Q: What does r2SCAN meta-GGA give for scheelite-type WSrO4?
A: The depth of the self-trapped hole's level is 1.78 eV, the hole self-trapping energy is 0.54 eV and the depth of the level of a hole self-trapped on O is 1.78 eV.

Task: estimate the r²SCAN+rVV10 result for Cr2TeO6 [P42/mnm, tetragonal].
Answer: volume 10.3 Å³/atom
As measured, Cr2TeO6 (P42/mnm) has a volume of 10.35 Å³/atom (diffraction).

Task: estimate the r²SCANh result for In24Sc7LaS48 [R3, rhombohedral].
Answer: volume 22.1 Å³/atom

Task: estimate the HSE06 hybrid DFT result for Ag16Cd7RuSi8O32 [P1].
Answer: theoretical least direct gap 1.19 eV

Q: What does r²SCAN+rVV10 give for NdCaTe2 [P4/mmm, tetragonal]?
A: The elongation of the equilibrium shape is 1.02, the flatness of the equilibrium shape is 1, the mean surface energy of the equilibrium shape is 0.53 J/m², the formation energy of a 5 nm particle is -1.630 eV per atom and the sphericity of the equilibrium shape is 0.81.

Q: What does G0W0@r²SCAN, before the exciton give for ZrGe2O6 [C2/c, monoclinic]?
A: The theoretical band gap by G0W0, before the exciton is 6.99 eV.

Q: What does r²SCAN+rVV10 give for RhNd2Si3 [P6/mmm, hexagonal]?
A: The shear modulus is 67 GPa and the Young's modulus is 167 GPa.

Task: estimate the r²SCANh result for Sn15ZrMg16P32 [I-4, tetragonal].
Answer: volume 24.9 Å³/atom